DFT results

Task: estimate the AM05 result for LaMnSi2 (Cmcm, #63) (-1% (100) biaxial strain).
Answer: DOS near E_F (about ±0.2 eV) 0.482 states/eV per atom, electron spin polarization in an energy window around E_F -24.37 % and max. atomic spin moment m_s 1.848 μB
As measured, unstrained LaMnSi2 (TbFeSi2 type, Cmcm) has an ordered moment of 2.07 μB (for Mn, neutron diffraction).

Task: estimate the PET-MAD-S 1.6 (machine-learned potential) result for ordered Si0.5Ge0.5 (P3m1, #156) (-1% (10-10) biaxial strain) (remark: without LO-TO splitting).
Answer: highest phonon wavenumber at q = 0 (without LO–TO splitting) 490 cm⁻¹
In the lab, Si0.5Ge0.5 (diamond-type random alloy, Fd-3m) shows a highest zone-centre phonon of 490 cm⁻¹ (film, 300 K, Raman scattering).

Q: What does PBEsol give for Sc2InGaO6 (R3) (+2% biaxial strain in the (11-20) plane) (remark: doubtful)?
A: The directionally averaged hole effective mass (harmonic mean) is 1.772 m0.

Task: estimate the PBEsol result for VCoSi (Pnma, #62) (+1.5% (001) biaxial strain).
Answer: volume 11.9 Å3/atom
When unstrained VCoSi (Pnma) is measured, the volume is 12.23 Å³/atom (293 K, diffraction).

Task: estimate the PBE result for tetrataenite (NiFe).
Answer: lattice parameter a 2.517 angstrom, length of lattice vector c 3.585 angstrom, mass density 8.371 g/cc, average nearest-neighbor distance 2.517 angstrom, minimum first-shell coordination distance d_min of Fe 2.517 angstrom and longest Fe bond length in the first coordination shell 2.526 angstrom
As measured, it has a = 2.533, c = 3.582 Å (tetrataenite, X-ray diffraction). As measured, NiFe (tetrataenite, P4/mmm) has a density of 8.28 g/cm³.

Q: What does AM05 give for cubic BaZrO3?
A: The volume is 14.7 Å3/atom.
Experimentally, BaZrO3 (Pm-3m) has a volume of 14.73 Å³/atom (diffraction).

Task: estimate the PET-MAD-S 1.6 (machine-learned potential) result for SnSi5C6 (P3m1, #156).
Answer: volume 11.3 Å3/atom

Q: What does PBEsol+U give for Mn2AlTaO6 (Fm-3m, #225) (remark: not the ground state)?
A: The theoretical band gap is 1.30 eV.

Task: estimate the GW (G₀W₀@PBE) result for zinc-blende GaN (F-43m).
Answer: theoretical E_g^dir 2.624 eV
Measurements on GaN (F-43m) find a band gap of 3.27 eV (zincblende, direct).

Task: estimate the PET-OMat-S (machine-learned potential) result for TiTa3Mo4 (Cmm2, #35) (-0.5% (010) biaxial strain).
Answer: volume 16.7 Å3/atom

Task: estimate the GFN1-xTB (tight binding) result for SbB3N4 (Pmm2, #25) (under 1.5 GPa).
Answer: volume 9.1 Å3/atom

Task: estimate the PBE result for Pb2SnTiO6 (Pmm2).
Answer: static k value 44.3
As measured, Pb2SnTiO6 (alloy, P4mm) has a static permittivity of 941 (298 K, capacitance bridge).